Simulation summary

We ran r²SCAN on O$_{4}$Sr$_{3}$Zn(01$\bar{1}$5) (space group R$\bar{3}$c) and found that its γ$_{surf}$ is 0.93 J/m2.

We ran r²SCAN on Ni$_{6}$P$_{4}$Si$_{2}$Sr$_{3}$ (space group Immm) and found that its volume is 16.6 Å³/atom.

We ran HSE on Ga2SiSe (space group I-42d) and found that its volume is 23.4 Å³/atom.

We ran r²SCAN, at 300 K with vibrations on Al$_{4}$C$_{4}$Zr (space group P$\bar{3}$m1) and found that its r2SCAN volume at 300 K including vibrational effects is 11.93 Å³/atom.

We ran r²SCAN+rVV10 on Cu$_{2}$Ni$_{5}$Sb(114) (space group I4/mmm) (no spin) and found that its γ$_{surf}$ is 1.95 J/m2.

When B$_{4}$O$_{8}$Th (space group C2/c) is calculated with HSE, the volume is 8.6 Å³/atom.

When Co2Si-type GeSr$_{2}$ is calculated with HSE, the computed band gap is 0.76 eV.

We ran r²SCAN+rVV10 on BaO$_{3}$Te (space group P2$_{1}$/m) and found that its computed band gap is 3.08 eV. When it is measured, the band gap is 3.7 eV (powder, diffuse reflectance).

We ran Boltzmann equation in the hybrid HSE06 on CuHg$_{2}$InSe$_{4}$ (space group I$\bar{4}$) (temperature: 300) and found that its mean phonon Γ/ω (HSE06, 300 K) is 4.6 % and its relative coherence contribution to the lattice thermal conductivity at 300 K (HSE06) is 6.82 %.

We ran r²SCAN on BeP$_{2}$ (space group C2/c) and found that its r2SCAN-calculated ε$_{inf}$ is 9.05.

We ran r²SCAN+U on ZrTiO4 (space group P2/c) and found that its E$_{f}$ is -3.56 eV per atom. In experiments on ZrTiO4 (orthorhombic alpha-PbO2 type, disordered, Pbcn), the formation enthalpy is -2015 kJ/mol (powder, 298 K, oxide-melt solution calorimetry with tabulated oxide enthalpies).

We ran rev-vdW-DF2 on PdSeTe (space group P$\bar{3}$m1) and found that its ρ is 7.75 g/cm3, its energy above the convex hull of competing phases is 25 meV atom⁻¹ and its density of states at the Fermi level is 0.47 per eV per atom.

We ran r²SCAN on Ba$_{3}$IrO$_{7}$ (space group P4/mbm) and found that its volume is 15.8 Å³/atom.

When SrMnGe2O6 (space group C2/c) is calculated with r²SCAN+U, with HSE06's ε∞, the highest zone-centre vibrational frequency including the LO shift is 863 cm-1.

We ran Meep, on r²SCAN on Zr4FePt (space group I422, #97) and found that its wire-grid polarisation extinction ratio for 365 nm light is 26.0 dB and its 365 nm transmittance as a wire-grid polarizer is 66 %.

We ran r²SCAN+D4 on As$_{3}$Ge$_{2}$Si (space group C2/m) and found that its bulk modulus K is 31 GPa.